rubidium tetrafluoroaluminate (#59); DFT (r2SCAN); dE_g/dP 124 meV/GPa; theoretical hydrostatic deformation potential of the gap (dE_g/dlnV) -6.24 eV; theoretical V(∂Eg^dir/∂V) -6.76 eV; bulk modulus B 50.1 GPa
BiTa₇O₁₉ (#182); DFT (r2SCAN); dE_g/dP 4.9 meV/GPa; theoretical hydrostatic deformation potential of the gap (dE_g/dlnV) -1.00 eV; theoretical V(∂Eg^dir/∂V) -1.90 eV; bulk modulus B 206 GPa
BiOS (#139); r2SCAN+rVV10; dE_g/dP -14.3 meV/GPa; theoretical hydrostatic deformation potential of the gap (dE_g/dlnV) 1.18 eV; theoretical V(∂Eg^dir/∂V) -2.63 eV; bulk modulus B 82.4 GPa
C14H13N5OZn (P-1); r2SCAN+rVV10; dE_g/dP -47.8 meV/GPa; theoretical hydrostatic deformation potential of the gap (dE_g/dlnV) 0.68 eV; theoretical V(∂Eg^dir/∂V) 0.78 eV; bulk modulus B 14.2 GPa
tetragonal spinel magnesium manganite; r2SCAN+U; dE_g/dP -16.6 meV/GPa; theoretical hydrostatic deformation potential of the gap (dE_g/dlnV) 2.34 eV; theoretical V(∂Eg^dir/∂V) 2.43 eV; volume dependence of the magnetic moment, ∂ln m/∂ln V 0.20; bulk modulus B 141 GPa; vs observed: MgMn2O4 (tetragonal spinel, I41/amd): bulk modulus 156 GPa (high-pressure synchrotron powder XRD)
C₆H₇CdI₂NO (#2); r2SCAN+rVV10; dE_g/dP -82.8 meV/GPa; theoretical hydrostatic deformation potential of the gap (dE_g/dlnV) 0.90 eV; theoretical V(∂Eg^dir/∂V) 0.64 eV; bulk modulus B 10.9 GPa
Cr3V(PO4)6 (P1); r2SCAN+U; dE_g/dP 24.8 meV/GPa; theoretical hydrostatic deformation potential of the gap (dE_g/dlnV) -1.54 eV; theoretical V(∂Eg^dir/∂V) -1.52 eV; volume dependence of the magnetic moment, ∂ln m/∂ln V 0.91; bulk modulus B 62.4 GPa
BaSrZrO₄ (#107); DFT (r2SCAN); dE_g/dP 15.4 meV/GPa; theoretical hydrostatic deformation potential of the gap (dE_g/dlnV) -1.87 eV; theoretical V(∂Eg^dir/∂V) -0.56 eV; bulk modulus B 122 GPa
LiAlCl4 (P21/c); DFT (r2SCAN); dE_g/dP 46.0 meV/GPa; theoretical hydrostatic deformation potential of the gap (dE_g/dlnV) -0.41 eV; theoretical V(∂Eg^dir/∂V) -0.56 eV; bulk modulus B 9.0 GPa
Ca₂Mg(BO₃)₂ (#166); DFT (r2SCAN); dE_g/dP 39.4 meV/GPa; theoretical hydrostatic deformation potential of the gap (dE_g/dlnV) -4.44 eV; theoretical V(∂Eg^dir/∂V) -4.44 eV; bulk modulus B 113 GPa
SrIn₂Se₄ (#97); r2SCAN+rVV10; dE_g/dP 28.9 meV/GPa; theoretical hydrostatic deformation potential of the gap (dE_g/dlnV) -0.93 eV; theoretical V(∂Eg^dir/∂V) -0.80 eV; bulk modulus B 32.3 GPa
C₅H₅Cl₂CuNO (#14); r2SCAN+rVV10; dE_g/dP -96.0 meV/GPa; theoretical hydrostatic deformation potential of the gap (dE_g/dlnV) 1.21 eV; theoretical V(∂Eg^dir/∂V) 1.22 eV; volume dependence of the magnetic moment, ∂ln m/∂ln V -0.35; bulk modulus B 12.6 GPa
Pb₃Mn₅V₂O₁₆ (#164); r2SCAN+U; dE_g/dP -5.2 meV/GPa; theoretical hydrostatic deformation potential of the gap (dE_g/dlnV) 0.66 eV; theoretical V(∂Eg^dir/∂V) 0.42 eV; volume dependence of the magnetic moment, ∂ln m/∂ln V 0.23; bulk modulus B 125 GPa
La₃AlTe₆ (#36); r2SCAN+rVV10; dE_g/dP -65.0 meV/GPa; theoretical hydrostatic deformation potential of the gap (dE_g/dlnV) 2.61 eV; theoretical V(∂Eg^dir/∂V) 2.00 eV; bulk modulus B 40.2 GPa
Cs₂Au₂SnS₄ (#70); r2SCAN+rVV10; dE_g/dP -61.3 meV/GPa; theoretical hydrostatic deformation potential of the gap (dE_g/dlnV) 1.15 eV; theoretical V(∂Eg^dir/∂V) 0.21 eV; bulk modulus B 18.8 GPa
Cu₂CdGeTe₂S₂ (#42); DFT (r2SCAN); dE_g/dP 41.0 meV/GPa; theoretical hydrostatic deformation potential of the gap (dE_g/dlnV) -2.49 eV; theoretical V(∂Eg^dir/∂V) -2.49 eV; bulk modulus B 60.6 GPa
tantalum dioxide (#88); DFT (r2SCAN); dE_g/dP 3.2 meV/GPa; theoretical hydrostatic deformation potential of the gap (dE_g/dlnV) -0.83 eV; theoretical V(∂Eg^dir/∂V) -0.28 eV; bulk modulus B 264 GPa
samarium orthophosphate (#14); DFT (r2SCAN) (remark: 4f levels left out); dE_g/dP 29.2 meV/GPa; theoretical hydrostatic deformation potential of the gap (dE_g/dlnV) -3.80 eV; theoretical V(∂Eg^dir/∂V) -4.33 eV; bulk modulus B 130 GPa; vs observed: bulk modulus 127 GPa (polycrystal)
Cs2NaCoF6 (C2/m); r2SCAN+U; dE_g/dP 14.6 meV/GPa; theoretical hydrostatic deformation potential of the gap (dE_g/dlnV) -0.57 eV; theoretical V(∂Eg^dir/∂V) -0.57 eV; volume dependence of the magnetic moment, ∂ln m/∂ln V 0.01; bulk modulus B 39.2 GPa
cadmium chromate (#63); DFT (r2SCAN); dE_g/dP -26.0 meV/GPa; theoretical hydrostatic deformation potential of the gap (dE_g/dlnV) 1.37 eV; theoretical V(∂Eg^dir/∂V) 1.37 eV; bulk modulus B 52.6 GPa
K₃DyAs₂S₈ (#15); r2SCAN+rVV10 (remark: 4f levels left out); dE_g/dP -56.3 meV/GPa; theoretical hydrostatic deformation potential of the gap (dE_g/dlnV) 1.04 eV; theoretical V(∂Eg^dir/∂V) 1.11 eV; bulk modulus B 18.4 GPa
Sr₂AuSb (#225); r2SCAN+rVV10; dE_g/dP -28.4 meV/GPa; theoretical hydrostatic deformation potential of the gap (dE_g/dlnV) 1.22 eV; bulk modulus B 42.9 GPa
CrTi3Sb2(PO4)6 (P1); r2SCAN+U; dE_g/dP -20.0 meV/GPa; theoretical hydrostatic deformation potential of the gap (dE_g/dlnV) 0.96 eV; theoretical V(∂Eg^dir/∂V) 0.70 eV; volume dependence of the magnetic moment, ∂ln m/∂ln V 0.07; bulk modulus B 47.9 GPa
strontium metaniobate (#12); DFT (r2SCAN); dE_g/dP -1.4 meV/GPa; theoretical hydrostatic deformation potential of the gap (dE_g/dlnV) 0.13 eV; theoretical V(∂Eg^dir/∂V) 0.13 eV; bulk modulus B 92.9 GPa